Calculated properties

Q: What does PBEsol give for Si replacing In in α-CuInSe2 (x_Si = 12.5%)?
A: The lattice constant a is 5.738 Å, the lattice constant c is 11.50 Å, the mean distance from the doped site to its 4 nearest neighbours is 2.443 Å and the change in volume per atom is -1.383 %.

Task: estimate the PBEsol result for Mg replacing Ag in delafossite AgInO2 in R-3m (1 out of 7).
Answer: lattice constant a 3.286 Å, lattice constant c 18.79 Å, mean distance from the doped site to its 2 nearest neighbours 1.924 Å and change in volume per atom 0.439 %

Task: estimate the PBE result for ZnZrO3 in C2/m.
Answer: lattice constant a 12.69 Å, lattice constant b 3.273 Å, lattice constant c 6.957 Å, density 4.966 g/cm³, mean distance to the nearest neighbour 2.004 Å and β of the conventional cell 108.8 °

Q: What does PBEsol give for C replacing N (site 3 of 8) in InAl3N4 in P3m1 (x_C = 4.17%)?
A: The lattice constant a is 3.203 Å, the lattice constant c is 21.04 Å, the mean distance from the doped site to its 4 nearest neighbours is 2.050 Å and the change in volume per atom is 0.330 %.

Task: estimate the PBE result for Cl replacing O (next to 1 Si and 2 Sn) in Sn3SiO8 in Cmmm (1 out of 16).
Answer: lattice constant a 7.191 Å, lattice constant b 6.654 Å, lattice constant c 6.245 Å, mean distance from the doped site to its 3 nearest neighbours 2.438 Å and change in volume per atom 9.656 %

Q: What does PBEsol give for β-Ge3N4 in P6_3/m?
A: The lattice constant a is 8.056 Å and the lattice constant c is 3.085 Å.
In experiments on it, a = 8.032, c = 3.078 Å (β).

Task: estimate the PBEsol result for Sb replacing Ge in B20 RuGe in P2_13 (1 out of 16).
Answer: lattice constant a 4.855 Å, mean distance from the doped site to its 13 nearest neighbours 2.842 Å and change in volume per atom 1.504 %

Q: What does r2SCAN give for MnIn2O4 in I4_1/amd?
A: The lattice constant a is 6.386 Å and the lattice constant c is 9.031 Å.

Q: What does r2SCAN give for Ti substituting for Hf in HfNb3C4 in R-3m (1 in 4)?
A: The lattice constant a is 3.180 Å, the lattice constant c is 31.21 Å, the mean distance from the doped site to its 6 nearest neighbours is 2.239 Å and the change in volume per atom is -1.054 %.

Task: estimate the PBEsol result for Al substituting for Sb in Pt2Bi3Sb in R-3 (1 in 4).
Answer: lattice constant a 9.242 Å, lattice constant c 11.85 Å, mean distance from the doped site to its 4 nearest neighbours 2.683 Å and change in volume per atom -0.927 %

Task: estimate the PBEsol result for Li replacing Zn in Cd3ZnS3Se in Pm (1 out of 4).
Answer: lattice constant a 6.700 Å, lattice constant b 4.076 Å, lattice constant c 7.085 Å, mean distance from the doped site to its 4 nearest neighbours 2.450 Å and change in volume per atom -0.046 %

Task: estimate the PBE+D3(BJ) result for BiSbSe3 in R3m.
Answer: lattice constant a 4.085 Å, lattice constant c 28.24 Å, density 6.928 g/cm³, mean distance to the nearest neighbour 2.865 Å and mean spacing of the layers 9.413 Å

Q: What does r2SCAN give for W replacing Zr in HfZrN2 in P-1 (1 out of 8)?
A: The lattice constant a is 3.201 Å, the lattice constant b is 5.536 Å, the lattice constant c is 5.621 Å, the mean distance from the doped site to its 6 nearest neighbours is 2.288 Å and the change in volume per atom is -0.918 %.

Q: What does PBEsol give for beta-TaNO in P2_1/c?
A: The lattice constant a is 4.958 Å, the lattice constant b is 5.028 Å, the lattice constant c is 5.178 Å, the density is 11.02 g/cm³, the mean distance to the nearest neighbour is 2.023 Å and the β of the conventional cell is 99.83 °.
Experimentally, it has a = 4.967, b = 5.035, c = 5.183 Å (baddeleyite (monoclinic), 300 K, powder XRD, on the paper's own axes).

Task: estimate the PBEsol result for K2PdCl4 in P4/mmm (under +0.75% of biaxial strain in the (001) plane).
Answer: lattice constant a 7.037 Å and lattice constant c 4.075 Å
As measured, unstrained K2PdCl4 (P4/mmm) has a = 7.075, c = 4.112 Å (single crystal, X-ray diffraction).

Task: estimate the rev-vdW-DF2 result for Tl2Ti2AsPSe10 in Cm.
Answer: lattice constant a 18.45 Å, lattice constant b 7.292 Å, lattice constant c 6.618 Å, density 5.285 g/cm³, mean distance to the nearest neighbour 2.452 Å and β of the conventional cell 98.83 °

Q: What does PBEsol give for HfTi3N2 in Amm2?
A: The lattice constant a is 3.065 Å, the lattice constant b is 6.946 Å, the lattice constant c is 7.216 Å, the density is 7.567 g/cm³, the mean distance to the nearest neighbour is 2.089 Å and the shortest distance between two atoms is 2.068 Å.

Task: estimate the r2SCAN result for W substituting for Nb in NbMoN2 in Pmm2 (1 in 8).
Answer: lattice constant a 2.857 Å, lattice constant b 2.900 Å, lattice constant c 5.025 Å, mean distance from the doped site to its 6 nearest neighbours 2.173 Å and change in volume per atom -0.389 %

Q: What does PBE give for Ga replacing Al in NiCuAl2 in P4/mmm (x_Ga = 25%)?
A: The lattice constant a is 2.930 Å, the lattice constant c is 5.950 Å, the mean distance from the doped site to its 14 nearest neighbours is 2.728 Å and the change in volume per atom is 0.676 %.

Task: estimate the PBEsol result for Sn replacing In in InAl3PAs3 in Cm (1 out of 4).
Answer: lattice constant a 8.147 Å, lattice constant b 8.083 Å, lattice constant c 7.001 Å, mean distance from the doped site to its 4 nearest neighbours 2.646 Å and change in volume per atom 0.308 %

Task: estimate the PBEsol result for Hf4ZrN5 in Cm.
Answer: lattice constant a 5.971 Å, lattice constant b 3.448 Å and lattice constant c 14.20 Å

Task: estimate the PBE+D3(BJ) result for Bi substituting for S in WMoSe3S in P3m1 (25% Bi).
Answer: lattice constant a 3.263 Å, lattice constant c 12.88 Å, mean distance from the doped site to its 3 nearest neighbours 2.841 Å and change in volume per atom 3.453 %

Q: What does PBE give for hexagonal WN in P-6m2?
A: The lattice constant a is 2.866 Å, the lattice constant c is 2.900 Å, the density is 15.92 g/cm³, the mean distance to the nearest neighbour is 2.200 Å and the shortest distance between two atoms is 2.200 Å.
As measured, it has a = 2.893, c = 2.826 Å (simple hexagonal, 298 K) and a density of 15940 kg/m³, or 15.94 g/cm³ (hexagonal).

Task: estimate the PBEsol result for GaAlAs2 in Pmn2_1.
Answer: lattice constant a 4.013 Å, lattice constant b 8.030 Å, lattice constant c 5.663 Å, density 4.487 g/cm³, mean distance to the nearest neighbour 2.453 Å and mean distance from As to its 4 nearest neighbours 2.456 Å